[r2SCAN + spin-orbit coupling] orthorhombic Ag1 Cl8 Na4 V1 (No. 65): magnetic anisotropy constant = 0.0072 MJ/m³, magnetic anisotropy energy = 0.015 meV per magnetic atom
[DFT-r2SCAN] rhombohedral Au1 Ba1 Pd2 (No. 166): field gradient Vzz (Au) = 33.8 ×10²¹ V/m², field gradient's asymmetry (Au) = 0.00, quadrupole coupling size (Au) = 447 MHz, highest NQR line (Au) = 224 MHz
[GW (G₀W₀@r2SCAN)] tetragonal Cu1 F1 S1 Sr1 (No. 129): theoretical band gap = 3.16 eV; vs experiment: band gap = 3.1 eV
[r2SCAN+rVV10] triclinic Nb1 P2 S6 (No. 1): rms displacement along one axis at 298 K (Nb) = 0.099 Å, rms displacement along one axis at 298 K (P) = 0.095 Å, rms displacement along one axis at 298 K (S) = 0.113 Å
[DFT-r2SCAN] trigonal C1 Hg1 Nb1 Zr1 (No. 164): field gradient Vzz (Hg) = -54.7 ×10²¹ V/m², field gradient's asymmetry (Hg) = 0.00, quadrupole coupling size (Hg) = 512 MHz, highest NQR line (Hg) = 256 MHz
[DFT-r2SCAN] tetragonal Al1 Au2 Ba1 Mg1 (No. 119), Mössbauer signal from 197Au nuclei: quadrupole splitting (Au) = 1.94 mm/s, field gradient Vzz (Au) = 18.0 ×10²¹ V/m², field gradient's asymmetry (Au) = 0.31
[r2SCAN + spin-orbit coupling] Cu2HfSe3 (C2/m) (remark: The undoped crystal's own electrons and holes change the coefficient by 10 μV/K or more up to 10¹⁸ per cm³ at 600 K and up to 10¹⁹ at 900 K, and the second set's often at heavier doping and lower temperature too. Those values, of which some even have their sign reversed, hang on the gap, and on giving electrons and holes the same relaxation time. r2SCAN usually makes a gap too narrow): undoped Seebeck coefficient (best conducting, 300 K) = 72 μV/K, undoped Seebeck coefficient (second, 300 K) = -560 μV/K
[DFT-r2SCAN] MnAg2Au (Pmm2): quadrupole coupling size (Au) = 87.7 MHz, highest NQR line (Au) = 44.5 MHz
[r2SCAN with HSE06 band edges] monoclinic AlNbO4 (No. 12), Nb-on-Al antisite (NbAl), in the growth that favours it most (remark: further charges may be stable): formation energy with Fermi level in mid gap = -1.74 eV
[DFT-r2SCAN] tetragonal Ca2 Ir1 La2 (No. 123): quadrupole coupling size (Ir) = 723 MHz, highest NQR line (Ir) = 361 MHz
[r2SCAN shifted to the HSE06 gap] monoclinic La1 O6 Se2 (No. 14): refractive index at 589 nm = 1.51
[r2SCAN+U] monoclinic Ca1 Cu1 O4 Rh1 (No. 15): magnetic moment = 0.29 μB per atom
[r2SCAN+rVV10 with HSE06 band edges] triclinic F2 O3 Te2 (No. 2), Nb dopant on a Te site (NbTe), site 2i at 0.12 0.4 0.22, in the growth that favours it most: formation energy with Fermi level at valence band top (charge +1) = -1.19 eV, formation energy with Fermi level at valence band top (charge -1) = 5.10 eV
[DFT-r2SCAN] tetragonal Au1 Cu2 Se4 Sn1 (No. 121), Mössbauer signal from 197Au nuclei: quadrupole splitting (Au) = 0.19 mm/s, field gradient Vzz (Au) = 1.82 ×10²¹ V/m², field gradient's asymmetry (Au) = 0.00
[r2SCAN + spin-orbit coupling] MnTi2SbO8 (Cmmm): orbital moments (spins along [1 −0.03 0], Mn) = -0.004 μB
[DFT-r2SCAN] Cu2(PO4)(OH) (P21/c), at 300 K: four phonon percent of heat carrying phonons scattering = 11, tunnelling percent of conductivity = 38
[DFT-r2SCAN] RhCu2Au (P4/mmm): field gradient Vzz (Au) = 6.49 ×10²¹ V/m², field gradient's asymmetry (Au) = 0.00, quadrupole coupling size (Au) = 85.9 MHz, highest NQR line (Au) = 42.9 MHz
[DFT-r2SCAN] monoclinic Au1 Cu1 Zn3 (No. 11): field gradient Vzz (Au) = 13.8 ×10²¹ V/m², field gradient's asymmetry (Au) = 0.55
[r2SCAN + spin-orbit coupling] tetragonal Ca1 Fe4 Si4 Zr1 (No. 123): magnetic anisotropy constant = -0.29 MJ/m³, magnetic anisotropy energy = -0.067 meV per magnetic atom
[DFT-r2SCAN] chalcopyrite Ga0.5Al0.5As: hole polaron mass = 0.46 m_e
[DFT-r2SCAN] TiB2 on AlGaN2(10-10): interface energy = 1.73 J/m²
[r2SCAN + spin-orbit coupling] orthorhombic Fe10 Sc1 Zr1 (No. 47): magnetic anisotropy constant = 0.017 MJ/m³, magnetic anisotropy energy = 0.0017 meV per magnetic atom
[r2SCAN+rVV10 with HSE06 band edges] cubic PbS(100)/orthorhombic Rb2S5(001) heterostructure (remark: this method missed its lab check): conduction offset (film less substrate) = -1.32 eV
[HSE06 + spin-orbit coupling] trigonal ordered W0.25Mo0.75SeS (No. 156), holes: highest power factor over relaxation time (300 K) = 6.1 ×10¹⁰ W/(m K² s), highest power factor over relaxation time (600 K) = 15 ×10¹⁰ W/(m K² s), highest power factor over relaxation time (900 K) = 27 ×10¹⁰ W/(m K² s)
[DFT-r2SCAN] spinel FeCr2S4: electrons per atom (filled shells, Fe 3d) = 6.3, band centre from the valence band top (filled shells, Fe 3d) = -3.31 eV, electrons per atom (filled shells, Cr 3d) = 4.7, band centre from the valence band top (filled shells, Cr 3d) = -2.78 eV, electrons per atom (filled shells, S 3p) = 4.8, band centre from the valence band top (filled shells, S 3p) = -3.83 eV
[DFT-r2SCAN] orthorhombic Ce2 Cl2 H1 N1 (No. 72): electrons per atom (filled shells, H 1s) = 1.2, band centre from the valence band top (filled shells, H 1s) = -4.22 eV, electrons per atom (filled shells, Cl 3p) = 5.4, band centre from the valence band top (filled shells, Cl 3p) = -5.51 eV
[DFT-HSE06] chalcopyrite ZnGeAs2, Ge-on-Zn antisite (GeZn): transition level above valence band (+2/+1) = 0.84 eV, transition level below conduction band (+2/+1) = 0.19 eV, transition level above valence band (+1/0) = 0.99 eV, transition level below conduction band (+1/0) = 0.04 eV
[r2SCAN + spin-orbit coupling] SrZnSn (P63/mmc), holes (remark: The undoped crystal's own electrons and holes change the coefficient by 10 μV/K or more up to 10²⁰ per cm³ at 300 K, up to 10²⁰ at 600 K and up to 10²⁰ at 900 K, and the second set's often at heavier doping and lower temperature too. Those values, of which some even have their sign reversed, hang on the overlap, and on giving electrons and holes the same relaxation time. r2SCAN can close a real gap. HSE06 gives these bands no gap): Seebeck coefficient at 600 K (doping 1e+20 per cm³) = -4 μV/K
[DFT-r2SCAN] tetragonal Na3PO4, at 300 K: frequency below which heat is carried (50%) = 73 cm-1, frequency below which heat is carried (90%) = 241 cm-1
[r2SCAN + spin-orbit coupling] monoclinic Mn1 Ti1 V4 (No. 12): magnetic anisotropy constant = 0.030 MJ/m³, magnetic anisotropy energy = 0.0031 meV per magnetic atom
[HSE06 + spin-orbit coupling] eta-Ta2N3, free carriers (electrons): Seebeck coefficient at 300 K (doping 1e+19 per cm³) = 7 μV/K, Seebeck coefficient at 300 K (doping 1e+20 per cm³) = 7 μV/K
[r2SCAN with HSE06 band edges] rhombohedral Ga1 In1 O4 Zn1 (No. 160), Gd dopant on an In site (GdIn), in the growth that favours it most (remark: further charges may be stable): formation energy with Fermi level in mid gap = 0.69 eV